DFT results

Formula & Space group & Functional & ΔH$_{f}$ [eV atom⁻¹] & expt. \\
\hline
Ba2RuF8 & C2/m & r2SCAN & -3.2 & - \\
Sr$_{2}$CoRuO$_{6}$ & C2/m & r²SCAN+U & -2.1 & - \\
Ta$_{2}$Pd$_{4}$Pt & C2/m & r2SCAN & -0.5 & - \\
Mg$_{3}$Pd$_{4}$Al & I4/mmm & r2SCAN & -0.8 & - \\
CuSnAsSe$_{3}$ & P2$_{1}$/m & r2SCAN & -0.2 & - \\
RhCu$_{4}$Au$_{3}$ & I4/mmm & r2SCAN & 0.0 & - \\
cubic Co2AuTe4 (cobalt gold telluride) & #227 & r2SCAN & -0.2 & - \\
CaLaTe$_{2}$ & P6$_{3}$/mmc & r²SCAN+rVV10 & -1.8 & - \\
Ca$_{2}$YWO$_{6}$ & P2$_{1}$/c & r²SCAN+U & -3.1 & - \\
Nb$_{3}$CrB$_{7}$ & Cmcm & r2SCAN & -0.7 & - \\
In$_{6}$BrCl$_{5}$ & C2/m & r²SCAN+rVV10 & -0.9 & - \\
CmAtBr$_{2}$ & C2/m & r²SCAN+rVV10 & -1.7 & - \\
Ti$_{2}$Pd$_{3}$Al & Cmmm & r2SCAN & -0.7 & - \\
Sc$_{3}$Cu$_{4}$Ga$_{2}$ & P$\bar{3}$m1 & r2SCAN & -0.4 & - \\
monoclinic La6Ru2PtCl3 (lanthanum ruthenium platinum chloride) & #12 & r²SCAN+rVV10 & -1.4 & - \\
LaTiMnGe2 & I-4m2 & r2SCAN & -0.7 & - \\
Cu$_{5}$(SeO$_{3}$)$_{4}$Cl$_{2}$ & P2$_{1}$/c & r²SCAN+U & -0.9 & - \\
SrIrGa$_{4}$ & Pmma & r2SCAN & -0.5 & - \\
CaMg$_{30}$CrO$_{32}$ & P4/mmm & r²SCAN+U & -3.0 & - \\
Y$_{2}$ZnAl & Fm$\bar{3}$m & r2SCAN & -0.4 & - \\
TiFeRhGe & F$\bar{4}$3m & r2SCAN & -0.6 & - \\
RbPbPaS4 & Imma & r²SCAN+rVV10 & -1.4 & - \\
Ti$_{3}$Co & Pnma & r2SCAN & -0.1 & - \\
Th2SbON & I-4m2 & r2SCAN & -2.5 & - \\
CeZnAsN & R-3m & r2SCAN & -1.1 & - \\
CsCaInS$_{3}$ & Cmcm & r²SCAN+rVV10 & -1.6 & - \\
GeO$_{2}$ & Pbcn & r2SCAN & -1.8 & GeO2 (phase not stated): formation enthalpy = -580 kJ/mol, or -2.004 eV/atom (298 K) \\
LaScAg$_{2}$ & P4/mmm & r2SCAN & -0.2 & - \\
orthorhombic ZnSb & Pbca & r²SCAN+rVV10 & -0.1 & formation enthalpy = -14 kJ/mol (orthorhombic Pbca) \\
KNa$_{2}$AsS$_{4}$ & I$\bar{4}$2m & r²SCAN+rVV10 & -1.0 & - \\
Ti$_{4}$VGa$_{3}$ & I4/mcm & r2SCAN & -0.5 & - \\
Rb2Mn2US6 & C2/m & r²SCAN+rVV10 & -1.4 & - \\